Simulation summary

[r2SCAN] TiV₂C₃ (space group Immm): mean atomic volume = 9 Å^3/atom
[r2SCAN] IrCuGa2 (space group Cmme): G-modulus = 79 GPa, Young's modulus = 207 GPa
[r²SCAN+rVV10] SrCaSi (space group Pnma): net spin moment = 0.0 μB/atom
[r2SCAN] bismuth scandium oxide (space group R3c): self-trapped hole level depth = 1.32 eV, hole self-trapping energy = 0.554 eV
[PBEsol] chalcopyrite CuBSe2 (space group I-42d): calculated smallest direct gap = 1.35 eV
[r2SCAN] HfZr₃N (space group Pmn2₁), point defect Oᵢ: binding energy for single-O insertion = 5.90 eV, relaxation volume Ω_rel of an interstitial oxygen atom = -0.2 Å³, O-induced change in net cell magnetic moment (one atom added) = 0.00 μB
[r2SCAN] ZrMoSi (space group Pnma): average energy of a set of vacancies = 2.86 eV
[r2SCAN] LaMg8Al4 (space group I4/mmm), (211) surface: E_surf = 0.9 J/m2
[HSE06] Ag₂InAlTe₂Se₂ (space group C2): calculated smallest direct gap = 1.50 eV, calculated energy gap including spin-orbit interaction = 1.33 eV
[r2SCAN] TiGa₄C₄ (space group P3̄m1): calculated E_gap = 0.0 eV
[r²SCAN+rVV10] SbSe₂ (space group C2/m): G-modulus = 14 GPa, Young's modulus = 35 GPa
[r2SCAN] VAu₄ (space group I4/m): maximum on-site magnetic moment = 2.40 μB, saturation magnetic polarisation Js = 0.00 T, absolute spin polarisation at the Fermi level = 0.00 %, energetic preference for ferromagnetism over the lowest-lying alternative ordering = -101 meV per magnetic atom; vs observed: ordered moment = 1 μB (for V, pulsed-field magnetization), saturation moment per atom = 0.2 μB (approximate, one of several experimental values)
[r2SCAN] Sn₇SbO₁₆ (space group Immm), (101) slab: E_surf = 1.1 J/m2
[r2SCAN] Ca4Au5Ge3 (space group Cm): ΔEf = -0.8 eV/atom
[r²SCANh] La8Ag7AuO16 (space group P-1): net spin moment = 0.0 μB/atom
[a hydrogen-like model (on r²SCAN's band mass)] bismuth oxyselenide (space group I4/mmm), point defect Cl_Se (remark: a hydrogen-like estimate): EC − ED (HSE06) = 0.00 eV, HSE06 depth of the defect's deepest level from the nearer band edge = 0.00 eV
[r²SCAN+rVV10] pyrite-type MgSe₂: bulk modulus K = 57 GPa
[r²SCAN+rVV10] TlLaTiO₄ (space group P4/nmm): mean atomic volume = 15 Å^3/atom
[r2SCAN] Cu₁₉Sn₁₆ (space group P1), (101) slab: E_surf = 0.9 J/m2
[r²SCAN+rVV10] NaCuTiS₃ (space group Pnma): G-modulus = 26 GPa, Young's modulus = 66 GPa
[r2SCAN] BaThV₂O₈ (space group I4̄m2): ρ = 5.28 g/cc, decomposition energy (negative if stable) = 39 meV atom⁻¹, cohesive energy (E_coh) = 6.49 eV/atom
[r²SCAN, for its lowest face] Bi₂In₃O₈ (space group C2/m): specific surface energy = 0.25 J/m2, work function = 4.80 eV
[HSE06, as a correction to r²SCAN+rVV10] smithsonite (zinc(II) carbonate) (space group R3̄c), (101̄4) slab: HSE06 ionization potential of the most stable surface = 8.29 eV, HSE06 electron affinity = 2.43 eV
[r2SCAN] CuGeAsS (space group Pmn21), (010) surface (remark: on (010), nearest to S): ΔE‡_diss from H₂(g) (r²SCAN) = 1.933 eV, r2SCAN H₂* dissociation barrier = 2.01 eV, transition-state (TS) energy for H₂ splitting at the r2SCAN level = 1.93 eV
[r2SCAN] Ti5Nb5Ge6 (space group Amm2), (100) surface: DFT-r2SCAN adsorption energy of atomic fluorine = -2.538 eV
[r2SCAN] monoclinic SrIrO₃, (100) slab: E_surf = 1.1 J/m2
[r2SCAN] NdPdAs (space group P6₃/mmc), (112̄4) slab: E_surf = 1.1 J/m2
[r2SCAN] Fe₃Pt₁₃ (space group Amm2): bulk modulus K = 245 GPa
[r2SCAN] GdNiGa2 (space group Cmmm): ρ = 8.15 g/cc, decomposition energy (negative if stable) = -32 meV atom⁻¹, cohesive energy (E_coh) = 4.26 eV/atom, N(EF) = 0.46 per eV per atom
[a hydrogen-like model (on r²SCAN+rVV10's band mass)] Mg₂Ga₂SeS₄ (space group P3̄m1), point defect Al_Mg (remark: a hydrogen-like estimate): HSE06 depth of the defect's deepest level from the nearer band edge = 0.03 eV, EC − ED for Al (HSE06) = 0.03 eV
[r2SCAN] LiTa₅Ru₆ (space group Immm), (123) slab: E_surf = 2.5 J/m2
[r²SCAN+rVV10] Sn3SbSe6 (space group P21/m): bulk modulus K = 32 GPa